Simulation summary

DSH predicts that arsenic-site tin (SnAs) in Ag2AlAsS4 [P1, #1] (1/4 substitution) (remark: doubtful) has a theoretical max. energy gap near EF of 0.846 eV and a theoretical ε(lowest unoccupied) − ε(highest occupied) of 0.846 eV.

GGA-PBEsol predicts that CeCu2Si2(1 0 0) [I4/mmm, #139] (6.0 Å thick) has a surface energy σ of 1.85 J m⁻².

r²SCAN gives Re substituting for Mo in D019 MoCo3 [P63/mmc] (25% Re) an average DOS within approximately ±0.4 eV of the Fermi level of 0.759 states/eV per atom, a degree of spin polarisation around EF of 7.06 %, a net spin magnetic moment per cell of 7.954 μ_B and a maximum spin magnetic moment on a single atom of 0.888 μ_B.

r²SCAN gives YNi2Al3 [P6/mmm, #191] a cell length a of 8.983 Å and a lattice constant c of 4.040 Å. In the lab, it shows a = 9.02, c = 4.07 Å (HoNi2.6Ga2.4 type).

r²SCAN gives Nb2WMo8(1 0 0) [C2/m, #12] (7.8 Å thick) an electron work function of 3.89 eV.

optB86b-vdW predicts that sulfur-site selenium (SeS) (site 2 of 3) in wurtz-stannite MgCu2SiS4 (1/16 substitution) has a theoretical max. energy gap near EF of 1.702 eV and a theoretical ε(lowest unoccupied) − ε(highest occupied) of 1.702 eV. As measured, undoped MgCu2SiS4 (Pmn21) has a band gap of 3.2 eV (powder, UV/Vis/NIR diffuse reflectance).

r2SCAN+SOC gives gallium-site tin (SnGa) in AgCu2GaS4 [I-42m, #121] (1/4 substitution) (remark: doubtful: it includes the strain energy of another functional's geometry) an energy of substitution of 0.52 eV.

HSE gives Sr2ZnNSb [P21/m, #11] a theoretical max. energy gap near EF of 1.036 eV and a theoretical ε(lowest unoccupied) − ε(highest occupied) of 1.036 eV.

PET-OMat-S (machine-learned potential) predicts that Pd5Te(0 1 0) [C2/m, #12] (4.0 Å thick) has a surface energy σ of 1.27 J m⁻².

LDA predicts that copper-site silver (AgCu) in CuAl7 [P4/mmm, #123] (1/8 substitution) has an average DOS within approximately ±0.4 eV of the Fermi level of 0.360 states/eV per atom.

rVV10 gives a sheet of ZrPt2Se4Te2 [Cm] (2 layers) an energy of cleavage of 0.48 J m⁻².

GGA-PBEsol predicts that a neutral vacancy on the boron sublattice (v_B) in V5GaB2 [I4/mcm, #140] (cell size N_atoms = 32) has an average DOS within approximately ±0.4 eV of the Fermi level of 0.728 states/eV per atom.

r²SCAN gives tin-site aluminum (AlSn) in stannite-type Cu2HgSnS4 (1/4 substitution) a cell length a of 5.540 Å, a lattice constant c of 10.91 Å, a mean distance between the dopant and its 4 nearest neighbours of 2.271 Å and a ΔV_atom/V_atom of -1.931 %.

HSE06+D3(BJ) predicts that neutral antisite bismuth on the antimony sublattice (BiSb) (site 1 of 5) in BiSb5Te9 [P3m1, #156] (cell size N_atoms = 45) has a theoretical max. energy gap near EF of 0.520 eV and a theoretical ε(lowest unoccupied) − ε(highest occupied) of 0.520 eV.

GGA-PBEsol predicts that a neutral vacancy on the platinum sublattice (VPt) in Y5Rh2Pt [Fmmm, #69] (32-atom cell, chemical potentials of the pure elements) has an energy of formation of 3.42 eV.

HSE gives a free-standing 2D crystal of Ge2O3 [R-3, #148] (2L) a theoretical direct gap Eg,dir of 4.670 eV.